Simulation summary

Task: estimate the MACE-MPA-0 (machine-learned potential) result for TiPdSi2 (space group Pmc21).
Answer: volume per atom 14.6 A^3/atom

Q: What does TPSS give for the (10-10) face of alpha-Na₂MgPb (17.8 Å thin film) (remark: doubtful: it includes the strain energy of another functional's geometry)?
A: The surface energy σ is 0.63 J m-2.

Measurements on ZrB2 (P6/mmm) find a work function of 3.67 eV (extrapolated to 0 K; increases linearly with temperature, thermionic emission).
Task: estimate the RPBE result for the (11-20) surface of AlB2-type ZrB2 (space group P6/mmm) (6.3 Å film).
Answer: workfunction 3.55 eV

Task: estimate the PBE result for Au (remark: doubtful).
Answer: DOS within ~0.4 eV of EF 0.341 states/eV per atom

Q: What does PBEsol give for a 2D sheet of Sn₃S₃TeSe₂ (remark: doubtful: it includes the strain energy of another functional's geometry)?
A: The mixing energy relative to isostructural SnSSe and SnSTe sheets is -1.099 meV per atom.

Q: What does r²SCAN+D3(BJ) give for a 2D sheet of BiSb₅Te₉ (space group #8) (2-layer-thick film)?
A: The harmonic mean of the directional hole effective masses is 0.535 mₑ.

Q: What does HSE06@PBE give for a 2D sheet of SnGePI (space group #31) (1 ML)?
A: The theoretical direct band gap is 1.538 eV.

In the lab, bulk HfO2 (monoclinic, P21/c) shows a smallest direct gap of 5.61 eV (powder, 300 K, diffuse reflectance).
Q: What does PBE0@PBE give for the (010) face of monoclinic HfO₂ (space group #14) (7.8 Å thin film)?
A: The theoretical direct band gap is 4.134 eV.

Q: What does PBE give for a neutral C vacancy in tetragonal SrC₂ (calculated in a cell of 24 atoms) (remark: doubtful)?
A: The largest single-site spin moment (m_max) is 0.478 μB.

Q: What does PBEsol give for Ga substituting for Si (site 1 of 2) in Ge2Si (space group P3m1) (under +4.5% of biaxial strain in the (0001) plane ({111} on the underlying cubic axes), 1 in 8)?
A: The a-axis length is 4.138 Å, the length of lattice vector c is 9.529 Å, the ⟨dNN⟩ (dopant site, 4-fold coordination) is 2.488 Å and the change in average atomic volume is 0.323 %.

Q: What does PBEsol give for a (0001) thin film of FeCo₂ (approximately 12 Å thick, {111} in cubic notation, with platinum replacing the outermost cobalt)?
A: The DOS within ~0.2 eV of EF is 0.762 states/eV per atom, the spin polarization ratio near the Fermi energy is -54.09 % and the largest single-site spin moment (m_max) is 2.730 μB.

Task: estimate the PBE result for the (010) surface of ZrGe (space group Pnma) (7.9 Å film).
Answer: surface energy σ 1.50 J m-2

Task: estimate the r²SCAN result for a neutral Rh interstitial in BaSrRh₄Ge₄ (space group #12) (calculated in a cell of 30 atoms).
Answer: DOS within ~0.4 eV of EF 0.322 states/eV per atom

Q: What does MEAM (force field) give for NiCu₄ (space group #12)?
A: The volume per atom is 11.6 A^3/atom.

Q: What does MACE-MPA-0 (machine-learned potential) give for a neutral Ga vacancy (4-fold site) in Ga2CS (space group P3m1) (under +2% of biaxial strain in the (0001) plane (on the ordered crystal's own axes), 36-atom cell, from the pure elements)?
A: The formation energy is 1.07 eV.

Q: What does LDA give for the (11-20) face of AgAl₃ (space group #187) (7.2 Å thin film) (remark: doubtful: it includes the strain energy of another functional's geometry)?
A: The surface energy σ is 1.22 J m-2.

Q: What does PBE give for Ge substituting for Si in diamond cubic Si (space group Fd-3m) (1 in 54)?
A: The energy of substitution is 0.08 eV.

Task: estimate the PBE result for the (10-10) face of HfN (space group #194) (5.5 Å thin film).
Answer: mean NN distance 2.182 Å, distance between the top and bottom atomic planes of the slab 4.018 Å and shortest interatomic distance d_min 2.162 Å

As measured, NiSi2 (Fm-3m) has a work function of 5.03 eV.
Q: What does revPBE give for the (110) surface of NiSi2 (space group Fm-3m) (11.4 Å film)?
A: The workfunction is 4.43 eV.

Experiment gives CdGeAs2 (I-42d) a band gap of 0.53 eV.
Q: What does r²SCAN give for chalcopyrite CdGeAs₂ (space group #122) (remark: doubtful: the gap is so narrow that the bands may be crossed or inverted)?
A: The theoretical direct band gap is 0.137 eV.

Task: estimate the rigid-ion Morse (force field) result for Mg2SnSiO6 (space group R3).
Answer: volume per atom 10.3 A^3/atom

Task: estimate the LDA result for WSSe (space group #160).
Answer: volume per atom 18.1 A^3/atom

Q: What does SCAN give for NbSe2Br2 (space group C2/m) (remark: doubtful: it includes the strain energy of another functional's geometry)?
A: The formation enthalpy is -0.93 eV atom⁻¹.

Q: What does r²SCAN give for the (100) face of RuAsN (space group #31) (8.5 Å thin film)?
A: The workfunction is 4.42 eV.

Q: What does PBEsol give for the (010) face of MnVP₂ (space group #31) (5.3 Å thin film) (remark: doubtful)?
A: The workfunction is 4.98 eV.

Q: What does PET-OMat-S+D3(BJ) (machine-learned potential) give for a neutral Se vacancy (site 2 of 2) in a sheet of Ga₆Se₃Te₂S (36-atom supercell, referenced to the pure elements)?
A: The formation energy is 2.78 eV.

Task: estimate the PET-OMAD-S (machine-learned potential) result for Cs₂LiCl₃ (space group #63).
Answer: formation enthalpy -1.96 eV atom⁻¹

Q: What does GLLB-SC give for beta-Ge₃N₄ (space group #176)?
A: The theoretical band gap is 3.41 eV.

Q: What does PBEsol give for the (010) face of FeCoNi (space group #44) (8.8 Å thin film)?
A: The DOS within ~0.2 eV of EF is 1.167 states/eV per atom, the spin polarization ratio near the Fermi energy is -68.61 % and the largest single-site spin moment (m_max) is 2.813 μB.

Q: What does PBEsol give for the (100) face of HfZrO₄ (space group #59) (7.1 Å thin film)?
A: The ionization potential (IP) is 5.85 eV.

Task: estimate the PBE result for the (110) surface of YScN2 (space group P4/mmm) (7.0 Å film).
Answer: electron affinity 2.98 eV

Q: What does MACE-MPA-0 (machine-learned potential) give for MgZnSi₂O₆ (space group #8)?
A: The bulk modulus B is 77 GPa.